CaC2-II (C2/c): theory against experiment

### Highest zone-center phonon (calculated without LO-TO splitting)
| source | value | notes |
|---|---|---|
| RPBE | 1863 cm⁻¹ | calculated |
| PET-OMAD-S+D3(BJ) (machine-learned potential) | 1871 cm⁻¹ | calculated |
| r²SCAN | 1925 cm⁻¹ | calculated |
| GGA-PBEsol | 1880 cm⁻¹ | calculated |
| GGA-PBE | 1875 cm⁻¹ | calculated |
| lab | 1874 cm⁻¹ | powder, Raman |

### Density
| source | value | notes |
|---|---|---|
| r2SCAN+rVV10 | 2.24 g/cm³ | calculated |
| GGA-PBEsol | 2.283 g/cm³ | calculated |
| r²SCAN | 2.196 g/cm³ | calculated |
| HSE | 2.198 g/cm³ | calculated |
| PBE0 | 2.2 g/cm³ | calculated |
| lab | 2.17 g/cm³ | II, X-ray density |